Computed values

compound, space group, system, method, remark, result, expt.
Cu₄KS₃, P4/mmm, -, HSE03, -, electronic density of states near the Fermi level (within about 0.2 eV) 0.398 states/eV per atom, -
Pb₃ZnO₄, Amm2, -, DD-r²SCANH, -, calculated minimum vertical band gap 1.676 eV; median of the optical transition energies 6.097 eV, -
V₂LaSi₂C, P4/mmm, -, MACE-MPA-0 (machine-learned potential), -, ΔH_f -0.66 eV atom⁻¹, -
InB3N2Sb2, Pmm2, on the lattice of InB3N2As2, LAK, -, calculated energy band gap 0.20 eV, -
In₂ZnCu₂S₅, Cm, -, SG4, doubtful: it includes the strain energy of another functional's geometry, ΔH_f -0.50 eV atom⁻¹, -
Pd₈YLa₃Cd₄, R3̄m, -, PET-OMat-S (machine-learned potential), -, bulk modulus B 69 GPa, -
HfClI₃, P6₃mc, -, GW (G₀W₀@r²SCAN), -, calculated energy band gap 5.71 eV, -
CuCr2S4, P2/m, -, SCAN, -, net spin moment 0.73 μ_B/atom, "CuCr2S4 (normal spinel, Fd-3m): saturation moment per atom 0.654 μB"
Ti2Rh, I4/mmm, at 2.5 GPa, r2SCAN meta-GGA, -, volume 15.0 Å^3/atom, -
Ni5Cu7, P3m1, -, GGA-PBEsol, -, calculated energy band gap 0.00 eV, -
AsS₂, C2/m, "+2% uniaxial strain along [010], other dimensions held", DSH, -, calculated energy band gap 1.56 eV, -
CuGeF₆, P1̄, -, r2SCAN meta-GGA, -, length of lattice vector a 4.822 Å; b lattice parameter 4.926 Å; lattice constant c 5.174 Å; mass per unit volume 4.471 g/cm3; average distance from each atom to its closest neighbor 1.821 Å, -
lanthanum zirconate pyrochlore, -, "+2% biaxial strain in the (001) plane, other dimensions held", HISS, doubtful, hole effective mass m_h* harmonically averaged over directions 0.828 m0, -
4H-tin disulfide, P6₃mc, at 8 GPa, rev-vdW-DF2, -, photon energy at which the absorption coefficient reaches 10 μm⁻¹ 1.996 eV; reflectance (589 nm) 40.32 %; real part of the complex refractive index at 589 nm 4.355; imaginary part of the refractive index at 589 nm 0.717; real part of the complex refractive index at 193 nm 1.886; imaginary part of the refractive index at 193 nm 2.701, "SnS2 (P-3m1) at ambient pressure: refractive index 2.85 (at 589 nm, middle principal value)"
Y₂HoO₄I, P4/mmm, -, mBEEF, doubtful: it includes the strain energy of another functional's geometry, ΔH_f -3.43 eV atom⁻¹, -
PbAlSb, P3̄m1, -, MACE-MPA-0 (machine-learned potential), doubtful: it relaxed to a cell whose proportions differ from the given one's by over 8%, ΔH_f 0.09 eV atom⁻¹, -
ZrNiO₃, R3̄, -, vdW-DF-cx+U, -, largest local magnetic moment (spin contribution) 1.764 Bohr magnetons, -
CuPd₆Fe, P4/mmm, -, DFT-LDA, -, lowest optical phonon frequency at Γ (imaginary shown as negative) 108.4 cm⁻¹, -
AgSb₂Cl₁₂, P1̄, -, HSE06+D3(BJ), -, volume 25.6 Å^3/atom, -
Sn₃S₂Te₄, P3m1, -, r²SCAN+D3(BJ), -, electronic density of states near the Fermi level (within about 0.2 eV) 0.211 states/eV per atom, -
Fe₂ZrSr₃O₉, P4/mmm, -, SevenNet-l3i5 (machine-learned potential), -, c44 63.76 GPa; ν_H 0.282; longitudinal wave speed c_L in a polycrystal 6.674 km/s; transverse sound velocity v_t of the polycrystalline aggregate 3.678 km/s; Θ_D (elastic) 518.3 K, -
FeLuSi, Cmcm, -, mBEEF, -, calculated energy band gap 0.00 eV, -
In₂CaTe₄, I422, -, GGA-PBEsol, -, bulk modulus B 29 GPa, -
Co₄Rh₃Ni, P4mm, -0.75% uniaxial strain along [110], GGA-PBEsol, -, net spin moment 0.92 μ_B/atom, -
monoclinic silver carbonate, -, -, LAK, doubtful, hole effective mass m_h* harmonically averaged over directions 1.276 m0, -
Al₅CoMoTi₃, P4mm, -, PET-OMat-S (machine-learned potential), -, ΔH_f -0.37 eV atom⁻¹, -
CoMnB₂, Pmc2₁, at 8 GPa, GGA-PBEsol, -, net spin moment 0.46 μ_B/atom, "Co0.5Mn0.5B (alloy, Pnma) at ambient pressure: saturation moment per atom 0.4245 μB (VSM)"
Lu₂SbBi, R3̄m, -, PET-OMat-S (machine-learned potential), -, ΔH_f -0.85 eV atom⁻¹, -
Zn₃Ti₉CN₂, P3̄m1, -, HSE06 hybrid DFT, -, electronic density of states near the Fermi level (within about 0.4 eV) 0.452 states/eV per atom, -
CuAg₃S₂, I4₁/a, +0.8% biaxial strain in the (001) plane, SevenNet-0 (machine-learned potential), -, strain energy per atom 0.290 meV/atom; avg. in-plane stress (+ = tension) 0.297 GPa, -
K2NiF4-type calcium orthogermanate, -, -1.5% biaxial strain in the (001) plane, B1WC, -, calculated energy band gap 5.03 eV, -
CuC2N3, Pnma, -, r2SCAN meta-GGA, -, maximum first-shell bond length around carbon 1.281 Å, -